Calculated properties

## rock-salt CsH
DFT (PBEsol) results
bulk modulus B: 10 GPa
experiment: bulk modulus 8.1 GPa (Equation of state fit to V(P) over 0-0.8 GPa)

## Cu5Si [No. 189]
MACE-MPA-0 (machine-learned potential) results
bulk modulus B: 145 GPa

## Al2Cu2GeO6 [No. 12]
SevenNet-l3i5 (machine-learned potential) results
bulk modulus B: 129 GPa

## Rh5MgAl4 [P4/mmm]
PET-OMat-S (machine-learned potential) results
bulk modulus B: 168 GPa

## GaAuSc [No. 187]
PET-MAD-S 1.6 (machine-learned potential) results
bulk modulus B: 97 GPa

## Al2NiIrCo4 [No. 65]
MACE-MPA-0 (machine-learned potential) results
bulk modulus B: 178 GPa

## GaCd2LiTe4 [No. 121]
DFT (PBEsol) results
bulk modulus B: 34 GPa

## Cd2HgSSe2 [No. 8]
DFT-LDA results
bulk modulus B: 59 GPa

## AlCu3Ag4 [No. 139]
r2SCAN meta-GGA results
bulk modulus B: 124 GPa

## HgB2C8N8 [No. 164]
rev-vdW-DF2 results
bulk modulus B: 17 GPa

## Pd2RhY2LaSi3 [No. 38]
MACE-MPA-0 (machine-learned potential) results
bulk modulus B: 97 GPa

## IrRh4Mo3 [No. 35]
DFT (PBEsol) results
bulk modulus B: 301 GPa

## Na2AgBiS4 [P-42c], P-4 order with 67% unlike pairs
PET-OMAD-S (machine-learned potential) results
bulk modulus B: 31 GPa

## BiSnRb [No. 186]
N12 results
bulk modulus B: 18 GPa

## Ni6RhMn [No. 69]
MACE-MPA-0 (machine-learned potential) results
bulk modulus B: 193 GPa

## Ga5InN3As3 [No. 25]
DFT (PBEsol) results
bulk modulus B: 98 GPa

## ScCr4C4 [I4/m]
SevenNet-0 (machine-learned potential) results
bulk modulus B: 153 GPa

## Ga2Ni4ErLa [No. 187]
PET-OMat-S (machine-learned potential) results
bulk modulus B: 88 GPa

## Al5PtCoTa [No. 25]
HSE06 hybrid DFT results
bulk modulus B: 156 GPa

## FeCo4Ni2 [R3m]
SevenNet-0 (machine-learned potential) results
bulk modulus B: 223 GPa

## AlInS2Se [No. 36]
rev-vdW-DF2 results
bulk modulus B: 36 GPa

## Zr2SiC [No. 194]
DFT (PBEsol) results
bulk modulus B: 162 GPa

## GaCr6P [No. 200]
r2SCAN meta-GGA results
bulk modulus B: 256 GPa

## ZnSn2PbSe4 [No. 10]
PET-OMat-S (machine-learned potential) results
bulk modulus B: 50 GPa

## AgNaI6 [No. 2]
PET-OMAD-S (machine-learned potential) results
bulk modulus B: 10 GPa

## Ta2MgB6 [No. 191]
GAM results
bulk modulus B: 302 GPa

## ordered Ba0.25Ca0.75O3 [No. 5]
SevenNet-l3i5 (machine-learned potential) results
bulk modulus B: 62 GPa

## SnCo2Fe2 [No. 166]
DFT (PBEsol) results
bulk modulus B: 182 GPa

## MgAlInHfO6 [R3]
DFT (PBEsol) results
bulk modulus B: 181 GPa

## YBi2S4Cl [No. 12]
PET-OMAD-S (machine-learned potential) results
bulk modulus B: 52 GPa

## In4RuIrBa2 [No. 38]
PET-OMat-S (machine-learned potential) results
bulk modulus B: 46 GPa

## Y2LaO4 [No. 63], on the lattice of LaSc2O4
SevenNet-0 (machine-learned potential) results
bulk modulus B: 216 GPa